First-principles data

| Crystal | Space group | Case | Theory | Result | experiment |
|---|---|---|---|---|---|
| PtCd₃Zn | Cmcm | - | r2SCAN meta-GGA | ΔEf -0.26 eV/atom | - |
| NaAgOs₂O₆ | C2/c | - | r2SCAN meta-GGA | mean atomic volume 13.1 Å³/atom | - |
| LiMgSbO₄ | Imma | - | r2SCAN meta-GGA | ΔEf -2.12 eV/atom | - |
| Cr4NiB4H | Imm2 | - | r2SCAN meta-GGA | largest atomic magnetic moment 1.48 Bohr magnetons; spontaneous magnetization 0.00 T; abs((N_↑ − N_↓)/(N_↑ + N_↓)) at EF 0.0 %; min(E_non-FM) − EFM -85.2 meV per magnetic atom | - |
| InSb-IV | Cmcm | - | r2SCAN+rVV10 | ΔEf -0.07 eV/atom | InSb (F-43m): formation enthalpy -0.158 eV/atom |
| Cr₆NiPt | Pm3̄ | - | r2SCAN meta-GGA | largest atomic magnetic moment 2.39 Bohr magnetons; spontaneous magnetization 0.00 T; abs((N_↑ − N_↓)/(N_↑ + N_↓)) at EF 0.0 %; min(E_non-FM) − EFM -306 meV per magnetic atom | - |
| BeB₂Se₄ | I4̄ | - | r2SCAN meta-GGA | bulk modulus B 79 GPa | - |
| Li₂MnF₄ | I4/mmm | - | r2SCAN+U | ΔEf -3.00 eV/atom | - |
| NaLaOS | P4/nmm | - | r2SCANh | ΔEf -2.60 eV/atom | - |
| CuMn2O4 | C2/m | - | r2SCAN meta-GGA | ΔEf -1.71 eV/atom | - |
| BaHfSe₃ | Pnma | gap: G0W0, wavelength: 589, thickness: 500 | r2SCAN+rVV10 with independent particles and G0W0's gap | spread of the absorption onset energy E_onset between polarisations 0.69 eV; abs. coeff. (589 nm) 1.30 per μm; photovoltaic efficiency limit for an absorber thickness of 500 nm 18.6 %; ion-clamped dielectric constant within the independent-particle approximation (IPA) 7.17 | - |
| CsNa₂H₂F | Immm | - | HSE06 hybrid DFT | net magnetic moment μ 0.00 Bohr magnetons per atom | - |
| KFeO₂ (potassium ferrite) | Ima2 | - | r2SCAN+U | net magnetic moment μ 0.00 Bohr magnetons per atom | - |
| Li₇Cr₂O₂F₉ | C2/m | - | r2SCAN+rVV10 | net magnetic moment μ 0.00 Bohr magnetons per atom | - |
| Ca2NBr | R-3m | - | r2SCAN+rVV10 | modulus of elasticity in shear 42 GPa; Young's modulus 104 GPa | - |
| BiSb(BO₃)₂ | P1 | - | r2SCAN meta-GGA | net magnetic moment μ 0.00 Bohr magnetons per atom | - |
| Co2Nb4O13 | C2/m | - | r2SCAN+U | calculated Eg (direct) 2.19 eV | - |
| Na₂PS₃ | C2/m | - | r2SCAN meta-GGA | ΔEf -1.01 eV/atom | - |
| OsO₂F | P2₁/c | - | r2SCAN+rVV10 | crystal density 8.82 g/cm^3; ΔE vs. competing phases 13 meV/atom; energy of cohesion 5.18 eV/atom | - |
| YMgAl | R3̄m | - | DFT-LDA | reflectance at a wavelength of 58.4 nm from time-dependent density functional theory 0.10 %; reflectance at a wavelength of 30.4 nm from time-dependent density functional theory 0.58 %; inverse absorption coefficient α⁻¹ at 58.4 nm from time-dependent density functional theory 264.9 nm; inverse absorption coefficient α⁻¹ at 30.4 nm from time-dependent density functional theory 31.2 nm | - |
| Co(OH)₂ (cobalt hydroxide) | C2/m | - | r2SCAN+U+rVV10 | largest atomic magnetic moment 2.64 Bohr magnetons; spontaneous magnetization 0.00 T; min(E_non-FM) − EFM -1 meV per magnetic atom | - |
| CrAsO₄ (chromium arsenate) | I4₁md | - | r2SCAN meta-GGA | net magnetic moment μ 0.00 Bohr magnetons per atom | - |
| Ca₃Ga₂Ge₂ | Immm | compare: mixture | BEEF-vdW | BEEF-vdW formation energy -0.587 eV/atom; standard deviation σ_BEEF of the formation energy E_f 0.105 eV/atom; ensemble error estimate for the energy with respect to the mixture of competing phases 18 meV/atom; share of ensemble functionals that energetically favor it over the mixture of competing phases 48 % | - |
| BaLa₂NiO₅ | Immm | - | r2SCAN+U | crystal density 6.61 g/cm^3; ΔE vs. competing phases -4 meV/atom | - |